Calculated properties

As5BGa2In2 (Cm, no. 8), neutral V_As center (site 5 of 5), supercell of 50 atoms
functional: r2SCAN+D3(BJ)-ATM
calculated largest spacing between adjacent energy levels near the Fermi level: 0.302 eV
calculated E_LUMO − E_HOMO: 0.000 eV

B1 AlN, Au_Al center, sublattice concentration 1/16
functional: r2SCAN
calculated largest spacing between adjacent energy levels near the Fermi level: 2.736 eV
calculated E_LUMO − E_HOMO: 0.689 eV
observed: undoped AlN (P63mc): band gap = 6.02 eV

GeMg2O4 (R-3, no. 148)
functional: SCAN0
calculated largest spacing between adjacent energy levels near the Fermi level: 6.268 eV
calculated E_LUMO − E_HOMO: 6.268 eV
observed: GeMg2O4 (spinel, Fd-3m): optical gap = 5.1 eV (film, spectroscopic ellipsometry)

ordered Ga0.25Al0.75N (P-1, no. 2)
functional: HSE12
calculated largest spacing between adjacent energy levels near the Fermi level: 4.993 eV
calculated E_LUMO − E_HOMO: 4.993 eV
observed: Ga0.25Al0.75N (alloy, wurtzite, P63mc): band gap = 5.25 eV (film, 300 K, deep-UV photoluminescence)

Cu2CdSnTe4 (I-42m)
functional: HSE06
remark: doubtful
calculated largest spacing between adjacent energy levels near the Fermi level: 0.689 eV

PbS (P21/m, no. 11), Au_Pb center (6-fold site), sublattice concentration 1/16
functional: HSE06
calculated largest spacing between adjacent energy levels near the Fermi level: 1.282 eV
calculated E_LUMO − E_HOMO: 0.000 eV
observed: undoped PbS (phase not stated): band gap = 0.41 eV (direct, bulk)

Al2AsIn2P3 (Fmm2, no. 42), Ge_As center, sublattice concentration 1/4
functional: r2SCAN
calculated largest spacing between adjacent energy levels near the Fermi level: 1.339 eV
calculated E_LUMO − E_HOMO: 0.000 eV

MgCd7SSe7 (P3m1), neutral S-on-Se antisite (site 6 of 7), 48-atom cell
functional: MN15
calculated largest spacing between adjacent energy levels near the Fermi level: 2.789 eV
calculated E_LUMO − E_HOMO: 2.789 eV